r2SCAN+rVV10 run on NaPa3O8 (I4/mmm, tetragonal) (remark: without LO-TO splitting) finished: highest optical phonon frequency at Γ = 675 cm-1
r2SCAN run on chalcopyrite silver aluminium sulfide (I-42d, tetragonal) finished: electron density-of-states effective mass = 0.25 m_e, electron effective mass in the lightest direction = 0.25 m_e, maximum directional electron effective mass = 0.25 m_e, splitting between the lowest and next conduction bands at the conduction band minimum = 0.70 eV, density of states effective mass of holes m_dh = 6.30 m_e, m_h* along the lightest direction = 1.87 m_e
a calculation of effective masses (r2SCAN on HSE06's structure, without spin-orbit coupling) run on K2SrO2 (Ibam, orthorhombic) finished: direction-averaged hole mass = 3.83 m_e, electron density-of-states effective mass = 0.47 m_e, electron effective mass in the lightest direction = 0.39 m_e, maximum directional electron effective mass = 0.54 m_e, splitting between the lowest and next conduction bands at the conduction band minimum = 3.08 eV, density of states effective mass of holes m_dh = 4.34 m_e
r2SCAN+rVV10 run on bismuth telluroiodide (P3m1, trigonal) finished: formation energy from the elements = -0.41 eV per atom [measured: formation enthalpy = -82.58 kJ/mol, or -0.2853 eV/atom (298 K, EMF data of Aliev and Babanly 2008)]
r2SCAN run on lutetium nickel borocarbide (I4/mmm, tetragonal) finished: net magnetic moment μ = 0.00 μB per atom
r2SCAN run on YNiSi3 (Cmmm) finished: shear modulus = 94 GPa, Young's modulus = 227 GPa
HSE06 run on Cs2CdO2 (Ibam, orthorhombic) finished: calculated electronic band gap = 2.89 eV
r2SCAN run on Pb2ThO4 (I4/mmm, tetragonal) finished: optical dielectric constant = 5.51